Simulation summary

formula; symmetry; system; experiment; method; remark; result
FeNi3Pt4; I4/mmm, No. 139; -; -; DFT (PBEsol); -; total magnetic moment per atom 0.83 μB per atom
Ba2Cu2Cd2O5; C2/m, No. 12; -; -; DFT (PBEsol); -; "polycrystalline shear wave velocity 2.037 km s⁻¹; Debye temperature derived from elastic moduli 277.0 K"
monoclinic CdSiO3; -; -2% uniaxial strain parallel to [010]; -; HSEsol; doubtful; hole effective mass (harmonic mean over directions) 6.654 m0
C4H5N3O5; P-1, No. 2; at 1 gigapascals; -; HISS; -; calculated energy band gap 3.93 eV
Li2Si3O7; Pbcm; -; -; r2SCAN meta-GGA; -; conduction-band effective mass 0.55 m0
Mo3VSe8; Pmm2, No. 25; -; -; r2SCAN meta-GGA; doubtful: it includes the strain energy of another functional's geometry; formation energy -0.74 eV per atom
MoWRu6Ge8; R3; -; -; mBEEF; -; calculated energy band gap 0.00 eV
Sr8SnPbO12; R-3; +2% uniaxial strain along [11-20]; -; DFT (PBEsol); -; "lowest photon energy hν with α ≥ 10 μm⁻¹ 3.217 eV; reflectance at 589 nm 13.95 %; refractive index at a wavelength of 589 nm 2.193; k at 589 nm 0.000; refractive index at a wavelength of 193 nm 2.288; k at 193 nm 0.820"
Y4Co3Zn; Pmm2, No. 25; -; -; DFT (PBEsol); -; "electronic DOS in a window of about ±0.2 eV centered on the Fermi energy 1.046 states/eV per atom; spin polarization near the Fermi level -23.20 %; largest atomic spin magnetic moment 0.750 Bohr magnetons"
VP4; C2/c; +1.5% biaxial strain in the (100) plane; -; r2SCAN meta-GGA; -; "longest center-to-vertex distance in the V coordination polyhedron 2.441 Å; lattice strain Δd/d0 of the (100) planes -0.696 %"
YInSe3; R3m, No. 160; -; -; HSE06+D3(BJ); -; calculated min. direct gap 1.530 eV
La4CuO7; C2/m; -; -; r2SCAN meta-GGA; -; formation energy -3.28 eV per atom
Hf2NbS3Te3; P3m1, No. 156; ε_biax = -3% in the (0001) plane; -; rev-vdW-DF2; -; atomic volume 23.3 A^3/atom
Sr2SnO4; P21/c; -; Sr2SnO4 (Cmce): optical gap = 4.6 eV (roughly, at an unstated temperature, by optical absorption); HSE06 hybrid DFT; -; calculated min. direct gap 4.100 eV
Ni2SiSe4; Fd-3m; -; -; optPBE-vdW; -; bulk elastic modulus 76 GPa
LaAlSe3; Pm-3m, No. 221; -; -; DFT (PBEsol); -; formation energy -1.14 eV per atom
Ni7AuSn8; P-3m1, No. 164; -; -; DFT (PBEsol); -; bulk elastic modulus 124 GPa
Ta6Al7; R-3m, No. 166; -; -; r2SCAN meta-GGA; -; electronic DOS in a window of about ±0.4 eV centered on the Fermi energy 0.566 states/eV per atom
NaFeHfTe4; Cm, No. 8; -; -; DFT (PBEsol); -; total magnetic moment per atom 0.07 μB per atom
ordered Zr0.25Ti0.75O2; Pm, No. 6; +2.4% uniaxial strain parallel to [010]; -; r2SCAN meta-GGA; -; "unit-cell edge length a 4.914 Å; cell parameter along the b axis 3.123 Å; lattice constant c 9.638 Å; mass density 4.074 g/cm^3; average nearest-neighbor distance 1.948 Å; shortest center-to-vertex distance in the Ti coordination polyhedron 1.879 Å"
Sr2InBiO2Te3; Cm; -; -; DFT (PBEsol); -; atomic volume 26.9 A^3/atom
Mn3CoFe6Ni6; I4mm, No. 107; -; -; MEAM (force field); -; atomic volume 11.6 A^3/atom
W3Mo2Ru3; Pm; -; -; HSE06 hybrid DFT; -; electronic DOS in a window of about ±0.2 eV centered on the Fermi energy 0.640 states/eV per atom
Zr2RhCu3Al2; P3m1; -; -; r2SCAN meta-GGA; -; "mass density 7.021 g/cm^3; average nearest-neighbor distance 2.576 Å; unit-cell edge length a 4.209 Å; lattice constant c 8.169 Å; mean distance d_avg of the 14 nearest atoms from the Zr site 2.942 Å"